First-principles data

formula & space group & method & atomic volume [Å³ per atom] & measured \\
\hline
SiO$_{2}$ & I-42d & DFT-r2SCAN & 15 & SiO2 (P3221): volume 12.57 Å³/atom (diffraction) \\
Ti$_{3}$InC$_{2}$ & P6$_{3}$/mmc & DFT-r2SCAN & 13 & - \\
BaAs$_{2}$P & C2/m & DFT-r2SCAN & 27 & - \\
Nb$_{2}$Ni$_{2}$Si$_{3}$ & Cmcm & DFT-r2SCAN & 14 & - \\
Zr6N & P-31m & DFT-r2SCAN & 21 & - \\
SrAs$_{2}$P & C2/m & DFT-r2SCAN & 24 & - \\
CaAgSi$_{2}$ & Cmcm & DFT-r2SCAN & 20 & - \\
LaY$_{2}$Au$_{3}$ & P2$_{1}$/m & DFT-r2SCAN & 25 & - \\
orthorhombic Fe$_{3}$B & Pnma & DFT-r2SCAN & 10 & - \\
Ca$_{2}$Au$_{2}$Pb & P4/mbm & DFT-r2SCAN & 25 & volume 24.72 Å³/atom (293 K, diffraction) \\
Ti$_{5}$VC$_{3}$ & C2/m & DFT-r2SCAN & 13 & - \\
CsCl-type YRh & - & DFT-r2SCAN & 20 & volume 19.77 Å³/atom (diffraction) \\
BiGaO$_{3}$ & Pcca & DFT-r2SCAN & 14 & - \\
Ag2Cr2O7 & P-1 & r2SCAN+rVV10 & 13 & volume 13.74 Å³/atom (diffraction) \\
ScTa2C3 & Immm & DFT-r2SCAN & 11 & - \\
Y$_{3}$Zr$_{2}$N$_{4}$ & P-3m1 & r2SCAN+rVV10 & 15 & - \\
HfMoN & P4/nmm & DFT-r2SCAN & 13 & - \\
Sc$_{5}$O$_{2}$ & C2/m & DFT-PBEsol & 16 & - \\
Sc$_{5}$GaTe$_{4}$ & I4/m & r2SCAN+rVV10 & 24 & - \\
ZrCuGeAs & P4/nmm & DFT-r2SCAN & 17 & - \\
Hf$_{5}$Sn$_{4}$ & P6$_{3}$/mcm & DFT-r2SCAN & 22 & - \\
CaZn2As2 & P-3m1 & DFT-r2SCAN & 21 & volume 21.03 Å³/atom (diffraction) \\
Mg$_{2}$ZnO$_{3}$ & Immm & DFT-r2SCAN & 9 & - \\
Mn$_{3}$CoSi$_{4}$ & R3 & DFT-r2SCAN & 11 & - \\
LaMn$_{2}$Si$_{2}$ & I4/mmm & DFT-r2SCAN & 18 & volume 17.96 Å³/atom (diffraction) \\
Ga2GeTe & I-42d & DFT-r2SCAN & 27 & - \\
MgCuGa & Amm2 & DFT-r2SCAN & 16 & - \\
Er2CuAl3 & R-3m & DFT-r2SCAN & 19 & - \\
ordered ZnTe$_{0.125}$Se$_{0.875}$ & F-43m & DFT-r2SCAN & 23 & - \\
NbMn$_{2}$Ni$_{9}$ & P4/mmm & DFT-r2SCAN & 12 & - \\
NaCaSi$_{2}$ & Cmcm & DFT-r2SCAN & 24 & - \\
D019 Ni$_{3}$Sn & - & DFT-r2SCAN & 13 & volume 12.89 Å³/atom (diffraction) \\